DFT results

r²SCAN+rVV10 gives La2O2(OH)F in P1 a D$_{calc}$ of 5.56 g/cm3 and a cohesive energy (E$_{coh}$) of 6.27 eV/atom.

r²SCAN+rVV10 gives K1 La2 Li1 O4 in Pmc2$_{1}$ an average volume per atom of 16.6 Å3/atom.

r2SCAN meta-GGA predicts that Al1 Lu3 Pt3 Si2 in P$\bar{6}$2m has a net magnetic moment μ of 0.00 Bohr magnetons per atom.

r²SCANh gives Li5 Lu5 Mg2 O12 in I$\bar{4}$m2 a calculated E$_{gap}$ of 5.52 eV.

r2SCAN meta-GGA predicts that C5 Os1 Sc4 in Pmmm has a net magnetic moment μ of 0.05 Bohr magnetons per atom.

r2SCAN meta-GGA gives Ir2 Sb1 Sn2 Zr1 in P3m1 an average volume per atom of 21.3 Å3/atom.

r²SCAN+rVV10 gives Li2LaAgP2 in P3m1 a calculated E$_{g}$^dir of 1.47 eV.

DFT (PBE) gives Cl5 Cs1 Sn2 in I4/mcm an average volume per atom of 33.1 Å3/atom. In the lab, it shows a volume of 30.91 Å³/atom (diffraction).

r²SCAN+D4 predicts that Bi11 Sb1 in Cm has an average volume per atom of 35.6 Å3/atom.

r²SCANh predicts that Hf5 Lu2 O13 in P$\bar{1}$ has a net magnetic moment μ of 0.00 Bohr magnetons per atom.

r²SCAN+U fit to orders, Monte Carlo gives TlCoCl3 in R-3c (transition: Néel) a Néel temperature from energy mapping of 191 K. In experiments on TlCoCl3 (Pbca), the Néel temperature is 29.5 K (from magnetisation measurements).

HSEsol predicts that Ga2 N4 Si1 Zn1 in I$\bar{4}$ has a calculated E$_{gap}$ of 3.86 eV.

HSE06 hybrid DFT predicts that As4 Ge2 Sr3 in C2/c has a calculated E$_{gap}$ of 1.36 eV.

DFT (PBE) predicts that Ag3 S4 V1 in P$\bar{4}$3m has a calculated E$_{gap}$ of 0.67 eV.

r2SCAN meta-GGA gives Mg3 N1 Ni1 in Pm$\bar{3}$m an E$_{f}$ of -0.24 eV/atom.

r²SCANh gives Ac3 B1 N4 in R$\bar{3}$c a calculated E$_{gap}$ of 1.91 eV.

r²SCAN+rVV10 gives Be1 Mn1 Te4 Zn2 in I$\bar{4}$2m a D$_{calc}$ of 5.36 g/cm3, a signed distance to the hull of all other phases (positive above) of 20 meV atom⁻¹ and a cohesive energy (E$_{coh}$) of 3.09 eV/atom.

r²SCAN+U+rVV10 predicts that Fe1 In1 O3 in R3m has a site magnetic moment (max.) of 3.82 μB, a spontaneous magnetization of 0.00 T and an energy change from FM to the most stable non-FM ordering of -203 meV per magnetic atom.

HSE06 hybrid DFT predicts that cesium tin bromide (CsSnBr$_{3}$) in Pna2$_{1}$ has a calculated E$_{g}$^dir of 1.21 eV.

r²SCAN+U predicts that Cl1 Co2 O4 P1 in C2/c has an average volume per atom of 13.1 Å3/atom. When it is measured, the volume is 13.02 Å³/atom (diffraction).

r²SCAN+rVV10 gives Ra2MgMoO6 in Fm-3m a net magnetic moment μ of 0.00 Bohr magnetons per atom.

r2SCAN meta-GGA predicts that elpasolite K$_{2}$LiAlF$_{6}$ has a rigidity modulus of 32 GPa and an elastic modulus (E) of 81 GPa.

r2SCAN meta-GGA gives B2 Co1 Mg1 Ni2 in P6$_{2}$ a D$_{calc}$ of 6.31 g/cm3, a cohesive energy (E$_{coh}$) of 5.03 eV/atom and a total DOS at the Fermi energy of 0.318 per eV per atom.

diffusion Monte Carlo on cohesion (with LDA's fixed nodes, against r²SCAN) predicts that F6 Rb2 S1 in C2/m has a DMC correction to the cohesive energy of -0.09 eV/atom.

HSE06 hybrid DFT predicts that Ag3 Bi1 S3 in R3c has a calculated E$_{g}$^dir of 2.11 eV.

r²SCAN+U gives Cl6 Mn1 Ra2 in Fm$\bar{3}$m a net magnetic moment μ of 0.00 Bohr magnetons per atom.

r2SCAN meta-GGA predicts that Al2 Ta1 V1 W4 in P$\bar{4}$m2 has a bulk elastic modulus of 239 GPa.

r2SCAN meta-GGA gives LaFe9Si4 in I4/mcm (remark: the magnetic order is undecided) a site magnetic moment (max.) of 2.57 μB, a spontaneous magnetization of 1.33 T and a magnitude of the spin polarisation P at the Fermi energy of 5 %.

DFT (PBE) gives A15 Zr$_{3}$Sn in Pm$\bar{3}$n an average volume per atom of 22.4 Å3/atom. Measurements on it find a volume of 22.31 Å³/atom (diffraction).

HSE06 hybrid DFT predicts that Li2Pt3S4 in Immm has a calculated E$_{gap}$ of 1.49 eV.

r2SCAN meta-GGA gives Cr3 I4 Li3 S4 in R3m a r2SCAN saturation magnetization μ_0M_s of 0.31 T.

r²SCAN+U predicts that B2 Fe1 Ir1 O6 in R$\bar{3}$ has a net magnetic moment μ of 0.00 Bohr magnetons per atom.